Simulation summary

r²SCAN run on Ca2PF in P2_1/c, monoclinic finished: heat of formation = -2.42 eV per atom
r2SCAN+U run on sodium vanadium oxide (NaV2O3) in Cmc2_1, orthorhombic finished: volume per atom = 10.4 Å³/atom
HSE run on platinum vanadium oxide (PtVO4) in I4_1md, tetragonal finished: computed lowest direct bandgap = 2.37 eV
r²SCAN run on potassium platinum oxide (KPt3O6) in Cmmm, orthorhombic finished: volume per atom = 12.2 Å³/atom
r²SCAN run on cesium gold indium fluoride (Cs2AuInF6) in Fm-3m, cubic finished: volume per atom = 19.0 Å³/atom
r2SCAN+rVV10 run on CaMgP2Se6 in P-1, triclinic finished: heat of formation = -0.84 eV per atom
r2SCAN+rVV10 run on magnesium manganese telluride (MgMnTe2) in Pnnm, orthorhombic finished: ρ = 5.51 g/cm³, energy above the convex hull of competing phases = 31 meV atom⁻¹, crystal binding energy relative to isolated atoms = 3.33 eV per atom
r²SCAN run on potassium barium niobium oxide (KBaNbO4) in P-1, triclinic finished: ρ = 4.24 g/cm³, crystal binding energy relative to isolated atoms = 5.82 eV per atom
r2SCAN+rVV10 run on BaMg(CO3)2 in R-3c, rhombohedral finished: heat of formation = -2.38 eV per atom; vs measured: formation enthalpy -2351 kJ/mol, or -2.437 eV/atom (298.15 K, temperature dependence of the solubility product)
GGA-PBE run on CuGe4P3 in Amm2 finished: volume per atom = 20.7 Å³/atom
r2SCAN+U run on magnesium vanadium oxide (Mg2VO4) in I4_1/amd, tetragonal finished: volume per atom = 10.3 Å³/atom
r2SCAN+rVV10 run on tetragonal KN3 in I4/mcm, tetragonal finished: heat of formation = -0.25 eV per atom; vs measured: formation enthalpy -1.4 kJ/mol (298 K)